Computed values

## Mg4Nb2O9 (P-3c1)
r²SCAN+rVV10 results
computed energy gap: 4.1 eV

## tetragonal V5S4 (#87)
r2SCAN results
density: 4.77 g/cm^3
E_hull (compound itself excluded from the hull): 96 meV atom⁻¹
cohesive energy per atom: 4.99 eV/atom
total DOS at the Fermi energy: 0.29 per eV per atom

## Zr3AlN (Cmcm), (010) surface
r2SCAN results
E_surf: 2.0 J m-2

## CdSn2As2 (R-3m)
Ziman's formula (on r²SCAN's electron-phonon coupling, with PBEsol's spin-orbit correction) results
(1/ρ)(dρ/dT) of the phonon-limited resistivity at room temperature in r2SCAN with any SOC correction: 0.348 % per K

## rhombohedral Zr2Ta2C3 (#166)
phonons alone in r²SCAN, at 300 K results
r2SCAN electron mean free path at room temperature: 11.2 nm

## orthorhombic CsLuCdTe3 (#63)
Boltzmann equation in r²SCAN results
fraction of the phonon thermal conductivity carried by interband tunneling at room temperature (r2SCAN BTE): 7.86 %
κ_ph anisotropy ratio (max/min, 300 K, r2SCAN-BTE): 4.07
300 K lattice thermal conductivity (LTC) in the lowest-κ direction from r2SCAN Boltzmann transport calculations: 0.33 W/(m·K)
mean relative phonon linewidth at room temperature (BTE, r2SCAN): 2.47 %
orientationally averaged κ_lat at room temperature from r2SCAN: 0.835 W/(m·K)

## MgZn2O3 (Cmc21)
phonons at Γ and the response to a field (r²SCAN) results
ε_s (AMSET input): 7.6
polar phonon effective energy ħω_eff: 74 meV

## CrB-type YGe (Cmcm), (001) surface
r2SCAN results
E_surf: 1.1 J m-2

## CaPrSi3 (Cmcm), (131) surface
r2SCAN results
work function: 3.6 eV

## Ti5C4O (R-3m)
r2SCAN results
density: 4.99 g/cm^3
E_hull (compound itself excluded from the hull): 38 meV atom⁻¹
cohesive energy per atom: 7.04 eV/atom
total DOS at the Fermi energy: 0.42 per eV per atom

## Hf2AsTe2 (R-3m)
r2SCAN results
net magnetic moment μ: 0.0 μB per atom

## cubic HfAu2Zn (#225)
r2SCAN results
net magnetic moment μ: 0.0 μB per atom

## tetragonal Mg2Ga5 (#139)
r2SCAN results
smallest principal value of the phonon-limited resistivity tensor at room temperature: 13.74 uOhm cm

## rhombohedral Sr3Cr2O8 (#166)
r²SCAN, with independent particles results
k_film(193 nm): 0.91
thin-film refractive index (n) at λ = 193 nm: 2.15

## cubic Tb3Ni6Ga2 (#229)
r2SCAN results
formation energy per atom: -0.5 eV/atom

## rhombohedral InCr(BO3)2 (#148)
Boltzmann equation in r²SCAN+U results
remark: without scattering by spins
r2SCAN+U Boltzmann-transport phonon thermal conductivity anisotropy factor (highest/lowest direction) at room temperature: 1.20
minimum over directions of the lattice thermal conductivity κ_l at room temperature from Boltzmann transport using r2SCAN with a Hubbard U correction: 18.60 W/(m·K)
r2SCAN+U BTE lattice thermal conductivity κ_lat at room temperature, averaged over x, y and z: 21.08 W/(m·K)
average κ_lat (r2SCAN+U, 300 K, grain size 20 nm): 5.72 W/(m·K)

## Ca3YZn4 (P4/mmm)
r2SCAN results
cell volume per atom: 24 A^3/atom

## orthorhombic Cs2CaSe2 (#72)
r²SCAN+rVV10 results
net magnetic moment μ: 0.0 μB per atom

## LaYIn6 (P4/mmm)
r2SCAN results
line resistivity at 8 nm linewidth and 300 K (square cross-section, r2SCAN with any spin-orbit coupling correction): 32.7 uOhm cm
Drude relaxation time at room temperature (r2SCAN, with any spin-orbit correction): 8.3 fs
phonon-limited resistivity at 77 K from the Ziman formula (r2SCAN, including any spin-orbit correction): 3.49 uOhm cm
plasma energy ħω_p calculated with r2SCAN, including any SOC shift: 5.88 eV
(1/ρ)(dρ/dT) of the phonon-limited resistivity at room temperature in r2SCAN with any SOC correction: 0.345 % per K
resistivity anisotropy ρ_max/ρ_min (r2SCAN, with any spin-orbit correction): 1.01

## cubic K3AlF6(111) slab
r²SCAN+rVV10 results
E_surf: 0.5 J m-2

## rhombohedral Sc4SbS3 (#166)
r²SCAN+rVV10 results
incompressibility: 97 GPa

## tetragonal MnIrO4 (#109)
r²SCAN+rVV10 results
cell volume per atom: 10 A^3/atom

## orthorhombic Sc2HfO5 (#36)
r2SCAN results
cell volume per atom: 13 A^3/atom

## TiSn2O6 (P42/mnm)
Boltzmann equation in the hybrid HSE06 results
wave-like tunneling fraction of κ_L at room temperature from the Boltzmann transport equation with HSE06: 2.73 %
highest-to-lowest directional ratio of lattice thermal conductivity κ_l at room temperature obtained by solving the BTE with HSE06: 1.22
κ_L along the lowest-κ direction at room temperature (HSE06, BTE): 17.16 W/(m·K)
HSE06 average phonon linewidth-to-frequency ratio at room temperature: 1.5 %
average lattice thermal conductivity at room temperature (HSE06): 18.42 W/(m·K)

## monoclinic VB2O4 (#14), temperature: 300, grain: 50
Boltzmann equation in r²SCAN+U+rVV10 results
remark: without scattering by spins
r2SCAN+U BTE lattice thermal conductivity κ_lat at room temperature, averaged over x, y and z: 7.80 W/(m·K)
minimum over directions of the lattice thermal conductivity κ_l at room temperature from Boltzmann transport using r2SCAN with a Hubbard U correction: 5.73 W/(m·K)
r2SCAN+U Boltzmann-transport phonon thermal conductivity anisotropy factor (highest/lowest direction) at room temperature: 1.71
average lattice thermal conductivity at room temperature for a grain size of 50 nm (r2SCAN+U+rVV10): 4.4 W/(m·K)

## trigonal Zr2TiC3 (#164)
r2SCAN results
ω_p,mid/ω_p,max (principal values): 0.96
solar absorptance of a flat surface: 51 %
luminous transmittance in daylight (200 nm film): 0.00 %
−ε′/ε″ (555 nm): 0.00
reflectivity R(λ = 555 nm): 44 %
difference in reflectivity between polarization directions at a wavelength of 555 nm: 2 points

## orthorhombic GeS (#62), gap: HSE06, wavelength: 589, thickness: 500
r²SCAN+rVV10 with independent particles and HSE06's gap, at long wavelengths results
static refractive index in the independent-particle approximation: 3.22
static birefringence Δn (IPA): 0.064
experiment: refractive index 3.267 (at 589 nm)

## tetragonal In2TeSe4(110) slab (#87)
r²SCAN+rVV10 results
E_vac − E_VBM: 5.6 eV

## rhombohedral Hf6O (#148)
r2SCAN results
cell volume per atom: 19 A^3/atom

## perovskite CaHfO3, temperature: 300, mass of: Hf, mass: 47.9
Boltzmann equation in r²SCAN, with Hf's mass set to 47.9 results
coherence fraction κ_C/(κ_P + κ_C) at room temperature from r2SCAN BTE calculations with one element's mass modified: 12.93 %
r2SCAN BTE 4ph share of heat-carrying phonon scattering at room temperature with mass substitution on one element: 14.8 %
phonon MFP at 50% κ_L accumulation at room temperature from the r2SCAN BTE with the atomic mass of one element modified: 18.4 nm
κ_L along a at room temperature (BTE, r2SCAN, one element's mass modified): 5.54 W/(m·K)
κ_L along b at room temperature (r2SCAN, phonon BTE, modified mass for one element): 6.60 W/(m·K)
r²SCAN Boltzmann transport lattice thermal conductivity κ_lat along c at room temperature with an artificial mass for one element: 6.38 W/(m·K)

## monoclinic ScTi4N5 (#12), double counting: following, bands: r2scan, kelvin: 600, wavelength: 5000
r²SCAN+DMFT at 600 K with no U on the anions, paramagnetic, from the conductivity under 0.5 eV results
plasma energy from the DMFT conductivity integrated up to 0.5 eV: 6.00 eV

## triclinic CuWO4
r2SCAN results
computed energy gap: 1.2 eV
experiment: band gap 2.3 eV (triclinic, wolframite-related, 300 K, optical absorption)